olivine LiCoPO₄
functional: HSE06
theoretical E_gap: 4.56 eV
experiment: optical gap 4.6 eV (powder, main absorption edge in diffuse reflectance)

tetragonal Ag₂MgGeSe₄ (I4̄)
functional: HSE06
theoretical E_gap: 1.58 eV

triclinic K₂InTiI₆ (P1)
functional: r²SCAN+U+rVV10
theoretical E_gap: 1.17 eV

hexagonal La₃WO₆(BO₃) (P6₃)
functional: GW (G0W0 from r²SCAN)
theoretical E_gap: 5.27 eV

tetragonal NaSbBr₂F₄ (P4₂/m)
functional: HSE06
theoretical E_gap: 3.84 eV

orthorhombic YCo₃P₂ (Pmmn)
functional: r2SCAN
theoretical E_gap: 0.00 eV

rhombohedral NaNi₃(CO₃)₄ (R32)
functional: HSE06
theoretical E_gap: 0.00 eV

monoclinic La₈Au₂C (C2/m)
functional: r2SCAN
theoretical E_gap: 0.00 eV

hexagonal BiPt₂Te₂ (P6₃/mmc)
functional: HSE06
theoretical E_gap: 0.00 eV

rhombohedral Rb₃Ag₄Br₉ (R3̄m)
functional: r²SCAN+rVV10
theoretical E_gap: 0.00 eV

monoclinic Ba₂CaMnO₆ (C2/c)
functional: HSE06
theoretical E_gap: 0.07 eV

C16H14Br2CuN2O4 (C2/c)
functional: HSE06
theoretical E_gap: 2.59 eV